Computed values

LDA predicts that InGaS2 (space group P-6m2, #187) has an energy of formation of -0.74 eV/atom.

PBE0@PBE gives LaYO3 (lanthanum yttrium oxide) (space group P3m1, #156) (+3% biaxial strain in (0001), no Poisson relaxation) a computed smallest direct gap of 6.909 eV.

PBE gives TaNb2V2N5 (space group R3m, #160) (at a pressure of 6 GPa) a volume of 9.8 Å³/atom.

PBEsol gives YMn2GeC (space group Cmcm, #63) (ferromagnetic (100) planes stacked antiferromagnetically) a density of 6.848 g/cm³ and a mean distance to the nearest neighbour of 2.083 Å.

PET-OMat-S (machine-learned potential) predicts that Pt2Ni2SiGe3 (space group Pm, #6) (+2.4% uniaxial strain parallel to [010]) has a volume of 15.1 Å³/atom.

MACE-MPA-0 (machine-learned potential) predicts that Ga3P2As (space group P3m1, #156) has a volume of 21.8 Å³/atom.

PBE gives BaPbTi2O6 (space group Pmm2, #25) (remark: doubtful: it relaxed to a cell whose proportions differ from the given one's by over 8%) a computed band gap of 2.08 eV.

PBEsol predicts that Zr3AlN (space group Cmcm, #63) (-1% isotropic strain within the (001) plane) has a computed band gap of 0.00 eV.

r2SCAN gives ilmenite-type magnesium metagermanate a computed band gap of 4.66 eV. When MgGeO3 (Pbca) is measured, the optical gap is 5.68 eV (polycrystal, 295 K, diffuse reflectance).

PBE+rVV10L predicts that Sr2AlNbO6 (strontium aluminum niobate) (space group P4/mmm, #123) (remark: doubtful) has a hole mass (harmonic mean over directions) of 1.257 m_e.

PBE+U gives CoTa2O6 (space group P42/mnm) a largest spin moment on one atom of 2.651 μB.

HSE06@PBE predicts that KLaTe2 (space group R-3m, #166) (+3% uniaxial strain parallel to [1-100]) has a computed smallest direct gap of 2.878 eV.

PBE predicts that YInGa2Al2P6 (space group Cm) (-1.6% biaxial strain in the (010) plane) has a computed smallest direct gap of 1.317 eV.

r2SCAN predicts that Cd2Zn3SeTe4 (space group R3m) (at 2 GPa) has a lattice constant a of 4.326 Å, a lattice constant c of 53.31 Å, a density of 5.827 g/cm³, a mean distance to the nearest neighbour of 2.618 Å, a shortest distance from Cd to its first shell of neighbours of 2.612 Å and a longest distance from Cd to its first shell of neighbours of 2.798 Å.

PET-OMat-S (machine-learned potential) predicts that Na3Bi (space group Fm-3m) has a bulk modulus of 19 GPa.

MACE-MPA-0 (machine-learned potential) predicts that GaAlSb2 (space group R3m, #160) (remark: without LO-TO splitting) has a top optical phonon of 281 cm-1.

PBE+D3(BJ) predicts that wurtzite AlN (space group P63mc) (+1.6% biaxial strain in the (10-10) plane) (remark: without LO-TO splitting) has a top optical phonon of 705 cm-1. As measured, AlN (F-43m) has a highest zone-centre phonon of 646 cm⁻¹ (film, infrared spectroscopic ellipsometry).

SevenNet-l3i5 (machine-learned potential) gives hexagonal sodium antimonide a volume of 29.9 Å³/atom. Experiment gives it a volume of 29.48 Å³/atom (diffraction).

PBE gives PbAl2ZrO6 (space group Imm2) a computed smallest direct gap of 3.189 eV.

rigid-ion Morse (force field) gives Mg2Zn3O5 (space group R3m, #160) (at a pressure of 2 GPa) a volume of 11.7 Å³/atom.

r2SCAN gives CuZnAlP2 (space group Pmmm) an energy of formation of 0.09 eV/atom.

LDA gives anatase-type zirconium dioxide (constrained to the SnO2 lattice) a lowest optical phonon at the zone centre (negative if imaginary) of 103.4 cm⁻¹.

PBE+D3(BJ) gives 2H-tungsten diselenide (space group P63/mmc, #194) (+4.5% isotropic strain within the (0001) plane) a lattice constant a of 3.428 Å, a lattice constant c of 12.58 Å, a density of 8.864 g/cm³, a mean distance to the nearest neighbour of 2.566 Å, a shortest distance from Se to its first shell of neighbours of 2.566 Å and a longest distance from Se to its first shell of neighbours of 2.566 Å. In the lab, unstrained WSe2 (P63/mmc) shows a = 3.3 Å. In the lab, unstrained WSe2 (hexagonal, P63/mmc) shows a density of 9.2 g/cm³ (298 K).

PET-MAD-S 1.6+D3(BJ) (machine-learned potential) gives BaSrTi2O6 (space group P4mm) (+1.6% uniaxial strain along [110], other dimensions held) an energy relative to the unstrained cell of 3.145 meV/atom and a uniaxial stress, positive in tension of 5.023 GPa.